Computed values

rSCAN predicts that Ni2AuSn (Fm-3m) has a V/N of 14.4 Å3/atom.
HSE06@PBE gives GaAgK₂F₆ (Fm-3m, no. 225) (constrained to the K₂AgInF₆ lattice) a theoretical electronic band gap of 4.33 eV.
r2SCAN meta-GGA gives ordered Zn₂Sn₀.₅Si₀.₅O₄ (I-4, no. 82) a lowest zone-centre optic mode frequency (negative when imaginary) of 81.21 1/cm.
As measured, unstrained Nb3BaO6 (R3m) has a volume of 13.19 Å³/atom (diffraction). PET-OMat-S (machine-learned potential) predicts that Nb₃BaO₆ (R3m, no. 160) (+0.5% axial strain in the [0001] direction) has a V/N of 13.0 Å3/atom.
GGA-PBEsol gives In2GaBi3 (C222) (-0.8% biaxial strain in the (100) plane) (remark: doubtful) a ΔE vs. the undeformed cell of 0.839 meV per atom.
HSE06@PBE gives In2GaAl3N6 (Cm) (+1.5% biaxial strain in the (001) plane) a theoretical E_g (direct) of 2.809 eV.
Experimentally, unstrained SrO (Fm-3m) has a highest zone-centre phonon of 227 cm⁻¹ (infrared dielectric response). GGA-PBEsol gives B1 strontium oxide (-1% axial strain in the [001] direction) (remark: without LO-TO splitting) a maximum zone-center phonon frequency (no LO-TO splitting) of 231 1/cm.
vdW-DF-cx gives HfZr3Si4 (Pm) (+3.6% shear strain between [100] and [010]) an electronic DOS in a window of about ±0.2 eV centered on the Fermi energy of 0.255 states/eV per atom, a ΔE vs. the undeformed cell of 5.766 meV per atom and a σ_shear of 2.945 GPa.
PBE0@PBE gives AlGa₅P₆ (Cm, no. 8) (biaxially strained by +1% in the (001) plane) a theoretical E_g (direct) of 3.000 eV.
GGA-PBE predicts that ordered La₂Hf₀.₅Ti₁.₅O₇ (R-3m, no. 166) (-3.6% (0001) biaxial strain, out-of-plane dimension fixed) (remark: doubtful) has a conduction-band effective mass of 1.09 mₑ.
DFT-LDA gives Co₂LiS₂O₂ (Cm, no. 8) (biaxially strained by +2.4% in the (001) plane) (remark: doubtful) an electronic DOS in a window of about ±0.4 eV centered on the Fermi energy of 0.554 states/eV per atom.
GGA-PBEsol predicts that ScLiS₂ (R-3m, no. 166) (biaxially strained by -1% in the (0001) plane) has a lowest zone-centre optic mode frequency (negative when imaginary) of 198.3 1/cm and a mean clamped-ion dielectric constant of 7.286.
PBE+U predicts that PdMn2O4 (Pbam) has an a-axis lattice constant of 5.348 Å, a lattice constant b of 9.543 Å and a length of lattice vector c of 3.077 Å.
LAK gives L12 SnNi3 (Pm-3m) an average electron speed at the Fermi level of 1.653 10⁵ m/s.
GGA-PBE predicts that moissanite-6H (silicon carbide) (remark: doubtful: it includes the strain energy of another functional's geometry) has an energy per atom referenced to the P-6m2 structure of -506.1 meV per atom.
GGA-PBE gives ordered In₀.₅Ga₀.₅N (Pmc2₁, no. 26) a conduction-band effective mass of 0.05 mₑ.